Simulation summary

[PET-OMAD-S+D3(BJ) (machine-learned potential)] zinc-blende ZnO, biaxial ε∥ = +2%, (001) plane: mean atomic volume = 12 Å3/atom [experiment: unstrained ZnO (P63mc): volume = 11.90 Å³/atom (298 K, diffraction)]
[LAK] W2Ge3 [I4/mmm, No. 139] (remark: doubtful: it includes the strain energy of another functional's geometry): formation enthalpy = 0.4 eV atom⁻¹
[EAM (force field)] W3Ag [Pm-3m, No. 221]: mean atomic volume = 18 Å3/atom
[HSE06@PBE] β-Li3N, -3% [1-100] uniaxial strain: theoretical bandgap energy = 2.2 eV [experiment: unstrained Li3N (P6/mmm): band gap = 2.2 eV (300 K)]